Calculated properties

PBEsol0 gives HP1-silicon disulfide [P2_1/c] (-1.2% uniaxial strain along [001]) a calculated bandgap energy of 4.93 eV.
DFT-HSE06 predicts that trigonal Al3Ga3In2As8 [P3m1] has a calculated bandgap energy of 1.17 eV.
rVV10 predicts that triclinic C6H6Br2N2O [P-1] has a calculated bandgap energy of 2.21 eV.
rSCAN predicts that Hf4TeSe3 [C2] (-0.8% biaxial strain in the (010) plane) has a calculated bandgap energy of 0.00 eV.
HSE06+D3(BJ) predicts that C26H17F2NO4 [P-1] has a calculated bandgap energy of 3.78 eV.
DFT (LDA) predicts that tetragonal Pt3Co4Ti [I4/mmm] (at 9 GPa) has a calculated bandgap energy of 0.00 eV.
DFT-PBEsol gives Li5HF4 [R-3m] (+4.5% biaxial strain in the (0001) plane) a calculated bandgap energy of 5.00 eV.
HSE06+D3(BJ) predicts that monoclinic C4H6 [C2/m] (-1.5% biaxial strain in the (001) plane) has a calculated bandgap energy of 6.07 eV.
DFT (LDA) predicts that TaAu [Cmme] has a calculated bandgap energy of 0.00 eV.
DFT-HSE06 gives tetragonal Al2WTi3 [P4/mmm] a calculated bandgap energy of 0.00 eV.
LAK predicts that orthorhombic Al3TiZr4 [Fmmm] has a calculated bandgap energy of 0.00 eV.
DFT-HSE06 gives tetragonal NiAl2 [I4/mcm] a calculated bandgap energy of 0.00 eV.
DFT-HSE06 predicts that tetragonal ordered Ag2Te0.5S2.5 [I4/m] has a calculated bandgap energy of 0.00 eV.
GW (G₀W₀@PBEsol) predicts that hexagonal ordered BBr1.5I1.5 [P-6] (at 1 GPa) has a calculated bandgap energy of 4.36 eV.
DFT-r2SCAN predicts that tetragonal VTiO4 [I-4m2] has a calculated bandgap energy of 0.00 eV.
DFT-HSE06 gives WC-type niobium nitride [P-6m2] (+1.5% shear strain between [11-20] and [1-100]) a calculated bandgap energy of 0.00 eV. When unstrained NbN (Fm-3m) is measured, the band gap is 0 eV (a metal, no gap).